Compound, Symmetry, System, Functional, Remark, Calculated smallest direct gap [eV], expt.
AlGaIn2N4, I-4, -, HSE06, -, 2.079, -
K3Sb, P63/mmc, -, GLLB-SC, -, 2.379, "band gap = 1.1 eV (hexagonal, n-type photocathode)"
BGa2P3, Cmc21, +0.75% strain applied along the [010] axis, HSE06, -, 2.201, -
As2GaIn3P2, Amm2, -, HSE06, -, 0.773, -
K4NiP2S8, P-1, -, HSE06, -, 3.077, -
LaO6TaZr, P-31c, lattice parameters set to LaTiTaO6 values, r2SCAN, -, 4.887, -
AsAu2Cs3KP, Pm, ε_biax = -1% in the (001) plane, HSE06, -, 1.474, -
ordered GaP0.875As0.125, R3m, -, HSE06, -, 2.180, -
Ga2InAs3, P3m1, -, CAM-B3LYP, -, 2.995, -
Ga2Al2P3Sb, R3m, +4.5% shear strain between [0001] and [1-100], GW (G0W0@HSE06), -, 1.298, -
CdMg2Se4Zn, P-4m2, ε_biax = +1% in the (110) plane, r2SCAN+D3(BJ), -, 2.131, -
rock-salt BrCs, Fm-3m, -, QSGW, -, 7.696, "BrCs (CsCl type, Pm-3m): band gap = 7.3 eV (mostly low-temperature values)"
Br4Cl2InRbSn, C2, ε_biax = -0.8% in the (001) plane, HSE06, -, 3.383, -
ordered Cd0.25Zn0.75O, R3m, ε_biax = -0.8% in the (11-20) plane, LDA, doubtful: the gap is so narrow that the bands may be crossed or inverted, 0.109, "Cd0.25Zn0.75O (alloy, P63mc): band gap = 2.46 eV (film, near-band-edge luminescence)"
ordered Mg0.2Zn0.8O, R-3m, -, LDA, -, 1.759, "Mg0.2Zn0.8O (alloy, Fm-3m): smallest direct gap = 4.73 eV (film, abstract says band gap)"
Br6Ca2Pb, C2/m, ε_biax = +2.4% in the (001) plane, r2SCAN+D3(BJ), -, 3.836, -